Formula	Space group	Case	measured	Theory	Result
PtPd<sub>3</sub>Si<sub>4</sub>	P4mm	-	-	SevenNet-l3i5 (machine-learned potential)	E<sub>f</sub> -0.49 eV atom⁻¹
Ge5Si9	C2	+1.6% biaxial strain in the (001) plane	-	PBE	electron effective mass m* 0.28 m0
sphalerite-type cadmium telluride	-	-0.5% strain applied along the [111] axis	unstrained CdTe (F-43m): volume 34.01 Å³/atom (diffraction)	PBEsol	cell volume per atom 34.2 Å³/atom
Bi<sub>2</sub>Se<sub>3</sub> (bismuth selenide)	-	free-standing 2D crystal	-	PBEsol+D3	average in-plane Young's modulus of the sheet 65.41 N/m